{"compound": "GaAlO3", "space_group": "No. 155", "system": "biaxial ε∥ = -3.6%, (10-10) plane", "lab value": "GaAlO3 (alloy, R-3c): band gap 6.45 eV (film, XPS energy-loss onset)", "method": "PBE+SOC", "theoretical minimum vertical band gap [eV]": 4.122}
{"compound": "AlB3N2P2", "space_group": "No. 160", "system": "external pressure of 3 GPa", "method": "PBE", "theoretical bandgap energy [eV]": 0.89}
{"compound": "anti-K2NiF4-type Ca4P2O", "system": "lattice fixed to that of Ca4As2O", "method": "LDA", "shear modulus (VRH average) [GPa]": 45.24, "modulus of elasticity (Hill average) [GPa]": 108.1, "c11 [GPa]": 139.6, "c12 [GPa]": 17.52, "c13 [GPa]": 26.49}
{"compound": "In2GaAlN4", "space_group": "No. 6", "system": "uniaxially strained by +2% along [010]", "method": "r2SCAN", "theoretical minimum vertical band gap [eV]": 1.005}
{"compound": "HfTe2 (hafnium ditelluride)", "space_group": "No. 194", "method": "rev-vdW-DF2", "wavenumber of the lowest-lying optical phonon at the Brillouin zone centre (negative if imaginary) [1/cm]": 17.33}
{"compound": "Mn4CrB3O10", "space_group": "Cm", "method": "r2SCAN", "total magnetic moment per atom [μB/atom]": 0.17}
{"compound": "WSTe", "space_group": "No. 160", "method": "r2SCAN+rVV10", "V/N [Å³ per atom]": 21.4}
{"compound": "w-indium nitride", "lab value": "density 6810 kg/m³ (wurtzite, 300 K), a = 3.533, c = 5.692 Å", "method": "LDA", "calculated density [g/cm3]": 7.118, "avg. NN distance rNN [angstrom]": 2.135, "length of lattice vector a [angstrom]": 3.501, "unit-cell edge length c [angstrom]": 5.662, "N-site bond length averaged over the 4 nearest neighbours [angstrom]": 2.137}